ordered Hg0.5Zn0.5Se0.5Te0.5 [No. 25] by PET-OMat-S+D3(BJ) (machine-learned potential) → ΔHf -0.29 eV per atom
WSTe, 2D sheet by PBE+D3(BJ) → ΔHf -0.33 eV per atom
MoS2, sheet by MS2 (remark: doubtful: it includes the strain energy of another functional's geometry) → ΔHf -0.91 eV per atom
ordered Cd0.5Hg0.5S0.5Se0.5 [No. 160] by GGA-PBE → ΔHf -0.41 eV per atom
Y-Au-Zn compound YAuZn [No. 107] by GGA-PBEsol → ΔHf -0.54 eV per atom
ordered ScTa0.5Nb0.5Ru2 [No. 123], 1:1 superlattice by GGA-PBEsol → ΔHf -0.56 eV per atom
Sc2In2AlGaN6 [No. 8], 1:1 superlattice by GGA-PBE → ΔHf -0.81 eV per atom
PtSSe, sheet by r²SCAN+rVV10 → ΔHf -0.38 eV per atom
ZrSnS2TeSe [P3m1], 2 + 2 superlattice by PBE+D3(BJ) → ΔHf -0.86 eV per atom
ZrTaMo [Cmme], 2 + 2 superlattice by GGA-PBE → ΔHf 0.05 eV per atom
B2TaNbO8 [I-4m2], 1 + 1 superlattice by SevenNet-0 (machine-learned potential) → ΔHf -2.62 eV per atom
L21 Ni2MnIn by revPBE (remark: doubtful: it includes the strain energy of another functional's geometry) → ΔHf -0.08 eV per atom [lab value: formation enthalpy = -97.99 kJ/mol (298 K, direct reaction calorimetry)]